Crystal & Functional & Average volume per atom [Å³ per atom] & lab value \\
\hline
B1 SrSe & optB88-vdW & 30.7 & volume = 30.23 Å³/atom (diffraction) \\